Computed values

Crystal, Symmetry, Case, experiment, Theory, Remark, Result
Al3PAsSb, "C2221, #20", at a pressure of 1.5 GPa, -, GGA-PBEsol, -, lowest optical phonon at the zone centre (negative if imaginary) 68.44 cm⁻¹; mean lattice thermal conductivity at 300 K 24.43 W/(m K); mean lattice thermal conductivity at 300 K with a single isotope of each element 24.71 W/(m K)
SiBiSe3, "R-3, #148", -, -, rev-vdW-DF2, -, volume 28 Å³ per atom
Lu2S, P63mc, -, -, r2SCAN+SOC, -, volume 23 Å³ per atom
InAuZr4N2, "P-6m2, #187", -, -, MACE-MPA-0 (machine-learned potential), -, volume 17 Å³ per atom
AuBiF6, "Fm-3m, #225", -, -, GGA-PBEsol, "doubtful: a missing or small moment may come from starting with too little spin, or none", lowest optical phonon at the zone centre (negative if imaginary) 36.06 cm⁻¹
ZrPd2Au, I4/mmm, -, -, LDA, -, lowest optical phonon at the zone centre (negative if imaginary) 127.3 cm⁻¹
chalcopyrite GaAlAs2, I-42d, -, "Al0.5Ga0.5As (alloy, F-43m): thermal conductivity 11 W/(m K) (alloy)", r²SCAN, -, lowest optical phonon at the zone centre (negative if imaginary) 90.29 cm⁻¹; mean lattice thermal conductivity at 300 K 39.60 W/(m K); lattice thermal conductivity across the c axis at 300 K 39.76 W/(m K); lattice thermal conductivity along the c axis at 300 K 39.29 W/(m K); mean lattice thermal conductivity at 300 K with a single isotope of each element 40.16 W/(m K)
TaNbPt10, C2/m, -, -, optPBE-vdW, -, density of states within about 0.4 eV of the Fermi level 0.785 states/eV per atom; energy of mixing from NbPt5 and TaPt5 in the Cmmm structure 0.056 meV/atom
Sn2MgFe3, "P6/mmm, #191", -, -, optPBE-vdW, -, volume 18 Å³ per atom
BeCd2Zn2S5, Imm2, -, -, GGA-PBEsol, -, formation energy -0.8 eV per atom
Nb4W3Mo2, P-3m1, -, -, MACE-MPA-0 (machine-learned potential), -, formation energy -0.1 eV per atom
SrBaI3Cl, "R3m, #160", -, -, r²SCAN, -, computed band gap 4.3 eV
ordered Si0.5Ge0.5O2, "P2/c, #13", -, -, r²SCAN, -, lowest optical phonon at the zone centre (negative if imaginary) 214.1 cm⁻¹; mean lattice thermal conductivity at 300 K 30.20 W/(m K); mean lattice thermal conductivity at 300 K with a single isotope of each element 31.32 W/(m K)
LaBa, "P-6m2, #187", -, -, HSEsol, -, elastic constant C33 33.79 GPa; elastic constant C44 6.07 GPa; Poisson's ratio (Hill average) 0.319; longitudinal speed of sound in a polycrystal 2.219 km/s; transverse speed of sound in a polycrystal 1.144 km/s; elastic Debye temperature 106.5 K
chalcopyrite cadmium silicon diarsenide, -, -, band gap 1.55 eV, r²SCAN, -, computed band gap 1.1 eV
indium monoarsenide, "P42/mnm, #136", -, "InAs (F-43m): Poisson's ratio 0.28 (polycrystal), Knoop hardness 4.22 GPa, longitudinal speed of sound 4.35 km/s, transverse speed of sound 2.35 km/s", r²SCAN, -, elastic constant C33 103.7 GPa; elastic constant C44 21.23 GPa; Poisson's ratio (Hill average) 0.407; Vickers hardness (empirical estimate) 1.576 GPa; longitudinal speed of sound in a polycrystal 3.565 km/s; transverse speed of sound in a polycrystal 1.411 km/s
Sn4Si3C, P3m1, -, -, r²SCAN, without LO-TO splitting, highest zone-center phonon 543 cm⁻¹
Te2P2Se, R-3m, -, -, MACE-MPA-0+D3(BJ) (machine-learned potential), without LO-TO splitting, highest zone-center phonon 273 cm⁻¹
Ca4P2ClI, "R-3m, #166", -, -, GGA-PBEsol, -, hole mass (harmonic mean over directions) 0.665 m_e; shear modulus (Hill average) 23.11 GPa; Young's modulus (Hill average) 57.57 GPa; elastic constant C11 77.93 GPa; elastic constant C12 24.10 GPa
Mg3Se2Te, "I-4m2, #119", -, -, vdW-DF-C09, -, computed smallest direct gap 2.215 eV
VWPt2, Cmmm, -, -, SevenNet-0 (machine-learned potential), -, lowest optical phonon at the zone centre (negative if imaginary) -88.87 cm⁻¹
anhydrous calcium sulfate, "Pmn21, #31", -, CaSO4 (Cmcm): volume 12.72 Å³/atom (diffraction), LDA, -, volume 12 Å³ per atom
Ca4GeSe5, "I4, #79", -, -, HSE, -, formation energy -1.8 eV per atom
PbOsBe, "I4mm, #107", -, -, HSE, -, volume 16 Å³ per atom